## tetragonal BiLi2O6Sb in #83, at 12 GPa
DFT-LDA results
theoretical band gap: 0.19 eV

## CrMnO4 in Cmmm, +1.6% uniaxial strain along [001]
DFT (PBE) results
lattice constant a: 6.255 Å
lattice constant b: 6.259 Å
lattice constant c: 2.936 Å
density: 4.938 g/cm³
mean distance to the nearest neighbour: 1.908 Å
shortest distance from O to its first shell of neighbours: 1.908 Å

## monoclinic O6Si2Ti in #5, +2% uniaxial strain along [010]
DFT (PBEsol) results
hole mass (harmonic mean over directions): 2.675 m_e
energy relative to the unstrained cell: 0.409 meV/atom
uniaxial stress, positive in tension: 0.905 GPa

## orthorhombic ordered Mg0.75Zn0.25O in #47, -3% uniaxial strain along [100]
WC results
energy relative to the unstrained cell: 8.389 meV/atom
uniaxial stress, positive in tension: -9.539 GPa

## CuAu-ordered GaAlAs2 in P-4m2, -2% biaxial strain in the (001) plane
DFT (PBE) results
remark: doubtful
static permittivity: 13.8

## body-centered tetragonal zinc oxide
r2SCAN meta-GGA results
remark: doubtful: it includes the strain energy of another functional's geometry
energy of formation: -1.63 eV per atom
expt.: ZnO (zincite, P63mc): formation enthalpy -348.28 kJ/mol (298 K)

## LiLaSnP2 in Pmmm
SCAN results
remark: doubtful: it includes the strain energy of another functional's geometry
energy of formation: -0.80 eV per atom

## WC-type vanadium nitride
DFT (PBEsol) results
remark: without LO-TO splitting
top optical phonon: 609 cm⁻¹

## monoclinic Cd3Mn3O8 in #12, +1.5% uniaxial strain along [010]
DFT (PBEsol) results
lattice constant a: 10.77 Å
lattice constant b: 5.936 Å
lattice constant c: 6.291 Å
density: 6.204 g/cm³
mean distance to the nearest neighbour: 1.993 Å
shortest distance from O to its first shell of neighbours: 1.912 Å

## Heusler Ni2MnSn in Fm-3m, +1.6% biaxial strain in the (111) plane, other dimensions held
DFT (PBEsol) results
density of states within about 0.2 eV of the Fermi level: 0.656 states/eV per atom
mean Fermi velocity: 4.401 10⁵ m/s
spin polarisation near the Fermi level: -27.09 %
largest spin moment on one atom: 3.425 μB
energy relative to the unstrained cell: 7.317 meV/atom
mean in-plane stress, positive in tension: 5.668 GPa

## hexagonal C2Cs3O12V3 in #189
PBE+U results
volume: 14.2 Å³ per atom

## orthorhombic zirconium silicate (ZrSiO4) in #30, on the lattice of ZrTiO4
MS2 results
theoretical smallest direct gap: 3.515 eV

## orthorhombic Mo2W in #69, +4.5% uniaxial strain along [001]
DFT (PBE) results
density of states within about 0.2 eV of the Fermi level: 0.580 states/eV per atom
mean Fermi velocity: 7.403 10⁵ m/s

## orthorhombic barium metaplumbate
r2SCAN meta-GGA results
volume: 15.9 Å³ per atom
expt.: volume 15.44 Å³/atom (diffraction)

## tetragonal Co3Ni3PtW in #115, +2% uniaxial strain along [110]
r2SCAN meta-GGA results
lattice constant a: 3.689 Å
lattice constant c: 7.034 Å
density: 12.69 g/cm³
mean distance to the nearest neighbour: 2.536 Å
shortest distance from W to its first shell of neighbours: 2.523 Å
longest distance from W to its first shell of neighbours: 2.633 Å

## orthorhombic AgAu2CuSn2 in #71, -1.5% uniaxial strain along [001]
PET-OMat-S (machine-learned potential) results
volume: 19.8 Å³ per atom